Simulation summary

crystal & space group & system & functional & remark & result \\
\hline
Nb$_{15}$CuBa$_{10}$K$_{4}$O$_{50}$ & P2/m & (001) surface & r²SCAN & - & adsorption energy of H2O on a metal or metalloid ion -0.84 eV; adsorption energy of NH3 on a metal or metalloid ion -1.25 eV; adsorption energy of H2O on a metal or metalloid ion less that of NH3 0.41 eV \\
Al$_{31}$ZnIr$_{32}$ & R3m & H in an interstitial position & r²SCAN & - & binding energy of one added H atom -1.03 eV; volume that one added H atom takes up 4.0 Å³ \\
ReCuAgCl$_{6}$ & P2$_{1}$ & (001) surface, slab: large & the study of adsorption in HSE06 (starting from r²SCAN+rVV10's structures) & - & adsorption energy of CO by HSE06 -0.49 eV \\
In$_{2}$Mn$_{3}$Cl$_{8}$ & C2/m & - & r²SCAN+rVV10 & - & shear modulus 5 GPa; Young's modulus 14 GPa \\
Ta$_{2}$O$_{5}$ & P4$_{2}$/mmc & - & r²SCAN & - & net moment 0.00 μB per atom \\
ZrTe$_{2}$O$_{8}$ & C2/c & - & r²SCAN & - & calculated band gap 1.98 eV \\
IrAsS & Pca21 & - & r²SCAN, without spin-orbit coupling, at 300 K & - & density-of-states mass of the electrons 0.66 mₑ; density-of-states mass of the holes 3.07 mₑ \\
orthorhombic Ba$_{2}$SiO$_{4}$ & - & H in an interstitial position & the study of a defect in DD-RSH-CAM (with r²SCAN's lattice and size correction) & - & defect's donor level by DD-RSH-CAM, below the conduction-band bottom 2.61 eV; defect's acceptor level by DD-RSH-CAM, above the valence-band top 5.55 eV; defect's deepest level by DD-RSH-CAM, from the nearer band edge 2.61 eV; formation energy of interstitial H⁺ at the valence-band top, from H2 gas, by DD-RSH-CAM -3.53 eV \\
B$_{4}$As$_{3}$S$_{4}$ & P$\bar{3}$ & Ge atom occupying an As lattice site & r²SCAN+rVV10, against HSE06's band edges & - & defect's donor level, below the conduction-band bottom 1.88 eV; defect's acceptor level, above the valence-band top 0.89 eV; defect's deepest level, from the nearer band edge 0.89 eV \\
NaBaHO & F-43m & - & r²SCAN+rVV10 & - & shear modulus 11 GPa; Young's modulus 28 GPa \\
Y2GeO5 & C2/c & - & derived from a search for surface states (r²SCAN) & may differ on a face or cut of like energy & share of the crystal's semilocal gap that the face keeps 91 % \\
Ti$_{3}$Te$_{2}$O$_{12}$ & R$\bar{3}$ & - & HSE06 & - & volume 16.5 Å³ per atom \\
AlPtSi & P4$_{2}$/mmc & (101) surface & r²SCAN & - & work function 4.72 eV \\
monoclinic TaLaO$_{4}$ & - & - & r²SCAN & - & energy of formation -3.52 eV per atom \\
AlLaBr$_{6}$ & P4$_{1}$22 & - & an estimate of Ce³⁺'s light (r²SCAN+U ΔSCF and a learned potential's force constants, scaled to measurement) & - & estimated energy of Ce³⁺'s 5d-4f emission 3.40 eV \\
Ir$_{2}$MnReHf$_{4}$ & R$\bar{3}$m & - & r²SCAN & - & volume 16.9 Å³ per atom \\